DFT results

HSE06 gives corundum-type Nb2Mg4O9 a ΔE_f of -2.8 eV atom⁻¹. In experiments on it, the formation enthalpy is -4424 kJ/mol (powder, DSC heat of reaction of MgO with Nb2O5).
r2SCAN gives wurtzite gallium antimonide a ΔE_f of -0.2 eV atom⁻¹. Measurements on GaSb (F-43m) find a formation enthalpy of -41.8 kJ/mol (298 K).
r2SCAN predicts that Cr4SiS8 in F-43m, No. 216 has a ΔE_f of -0.9 eV atom⁻¹.
r2SCAN+rVV10 gives stannite SnHgCu2Te4 a ΔE_f of -0.2 eV atom⁻¹.